Simulation summary

Mg2Cd4ZnS7 (R-3m); DFT (PBEsol); calculated direct band gap: 0.473 eV
kalsilite (KAlSiO4) (P63), -1% biaxial strain in the (0001) plane; HSE06@PBE; calculated direct band gap: 6.498 eV
RbMg4ScAs4 (P2/m), +3% equibiaxial strain in (001), other strain components zero; HSE03; calculated direct band gap: 1.018 eV
NaLaGe2O6 (I-42m), using the NaLaSn2O6 cell parameters; HSE06@PBE; calculated direct band gap: 0.861 eV
ZrCl4 (P2/c), at 6 GPa; GLLB-SC; calculated direct band gap: 5.212 eV
HfC (P63mc); HSE06@PBE; calculated direct band gap: 1.436 eV
rhombohedral double perovskite Ba2BiTaO6, (0001)-plane biaxial strain: +2%; HSE06@PBE; calculated direct band gap: 3.596 eV [experimental value: Ba2BiTaO6 (R-3): band gap = 3.2 eV (film, 40 nm, optical absorption)]
Sb2AsPS8, sheet; r2SCAN meta-GGA; calculated direct band gap: 1.447 eV
GaAlN2 (P3m1), (0001)-plane biaxial strain: +1%; GW (G₀W₀@PBE); calculated direct band gap: 4.223 eV
CaSnO2 (P4mm); HSEsol; calculated direct band gap: 2.572 eV
lithium niobite (LiNbO2), (0001)-plane biaxial strain: -1%; GW (G₀W₀@PBE); calculated direct band gap: 2.504 eV
cubic Ag2O, sheared by +3.6% between the [001] and [110] axes; DFT (PBEsol) (remark: doubtful: the gap is so narrow that the bands may be crossed or inverted); calculated direct band gap: 0.039 eV [experimental value: unstrained Ag2O (Pn-3m): band gap = 1.2 eV (approximate value)]